Simulation summary

When Li(H2SeO3)(HSeO3) (space group Pc) is calculated with optB86b-vdW, the formation enthalpy is -1.12 eV per atom. In experiments on Li(H2SeO3)(HSeO3) (Pc), the formation enthalpy is -1371.7 kJ/mol (single crystal, 298.15 K, solution calorimetry). When empressite (AgTe) is calculated with DFT (PBE), the formation enthalpy is -0.04 eV per atom. When Bi2Ga4O9 (space group Pbam, #55) is calculated with revTPSS, the unit cell dimension a is 7.953 Å, the unit cell dimension b is 8.375 Å and the c is 5.950 Å. In the lab, it shows a = 7.46, b = 8.058, c = 5.747 Å (293 K, diffraction, on the paper's own axes). When S4Sc2Zn (space group Fd-3m, #227) is calculated with HSEsol, the unit cell dimension a is 10.413 Å. In the lab, S4Sc2Zn (Fd-3m) shows a = 10.491 Å (powder XRD). When zincblende InSb (space group F-43m, #216) is calculated with HSE06+D3, the formation enthalpy is -0.12 eV per atom. Experimentally, InSb (F-43m) has a formation enthalpy of -30.5 kJ/mol (298.15 K). When Au2Er (space group I4/mmm, #139) is calculated with r²SCAN+D4, the atomic volume is 20.0 Å³/atom. Measurements on it find a volume of 19.94 Å³/atom (diffraction). We ran DFT (r2SCAN) on 3R-AgInO2 and found that its formation enthalpy is -1.24 eV per atom. When Ba4Ga5LiSe12 (space group P-42_1c, #114) is calculated with r²SCAN0, the calculated direct gap Eg^dir is 3.92 eV. When CoP (space group Pnma, #62) is calculated with PBE+D3, the magnetic moment per atom is 0.00 μB/atom. We ran PBE+D3 on C14 YOs2 (space group P63/mmc) and found that its atomic volume is 17.7 Å³/atom. We ran vdW-DF-cx on PbFCl-type ClLaO and found that its atomic volume is 19.0 Å³/atom. When it is measured, the volume is 19.47 Å³/atom (293 K, diffraction). We ran r²SCAN+D3 on Mo3Sb7 (space group Im-3m, #229) and found that its formation enthalpy is -0.03 eV per atom. When B2 AlSc is calculated with LAK, the atomic volume is 19.3 Å³/atom. When NaNO2 (space group Imm2) is calculated with PBE0 (remark: the highest of several in any direction), the zone-center LO phonon frequency is 1476 cm⁻¹. When Al3Pt2 (space group P-3m1, #164) is calculated with r²SCAN+rVV10, the cohesive energy per atom is 5.75 eV per atom. We ran optB88-vdW on BaSO4 (space group Pnma) and found that its effective isotropic shear modulus μ is 20.7 GPa, its Young's modulus (isotropic average) is 55.5 GPa, its orientation-averaged Poisson's ratio is 0.345, its c11 is 97.2 GPa, its c12 is 54.4 GPa and its c13 is 35.2 GPa. Experiment gives it a shear modulus of 22.8 GPa (barite, 298 K, Voigt-Reuss-Hill average), a Young's modulus of 57.8 GPa (barite, polycrystal, natural massive barite) and a Poisson's ratio of 0.318 (295 K, Voigt-Reuss-Hill average of measured elastic constants). We ran G0W0@PBE on Hg3Se4Tl2 (space group C2/c, #15) (on the r2SCAN+rVV10 structure) and found that its calculated energy band gap is 1.71 eV. Measurements on Hg3Se4Tl2 (C2/c) find an optical gap of 1.57 eV (at an unstated temperature). We ran HSE06+D3 on La3Ni (space group Pnma, #62) and found that its formation enthalpy is -0.18 eV per atom. As measured, La3Ni (Pnma) has a formation enthalpy of -52.1 kJ/mol. We ran AM05 on orthorhombic GdO3Sc and found that its unit cell dimension a is 5.719 Å, its unit cell dimension b is 7.919 Å and its c is 5.452 Å. Experiment gives it a = 5.745, b = 7.931, c = 5.481 Å (orthorhombic perovskite, Pnma setting, powder X-ray diffraction, on the paper's own axes). When åkermanite (Ca2MgO7Si2) (on the r2SCAN+rVV10 structure) is calculated with DFT (r2SCAN), the high-frequency dielectric constant is 2.76. We ran PET-MAD (a learned potential that was trained on r²SCAN), at its own relaxed structure and not DFT's on B2 TiOs (space group Pm-3m) and found that its formation enthalpy is -0.83 eV per atom. When zincblende HgSe is calculated with PET-MAD (a learned potential that was trained on r²SCAN), at its own relaxed structure and not DFT's, the atomic volume is 29.8 Å³/atom. When it is measured, the volume is 28.15 Å³/atom (diffraction). We ran revPBE+D3 on BaO12Sm2Ti4 (space group Pm, #6) and found that its atomic volume is 12.2 Å³/atom. When tetragonal CaO4W (on the r2SCAN structure) is calculated with B3LYP, the calculated energy band gap is 6.00 eV.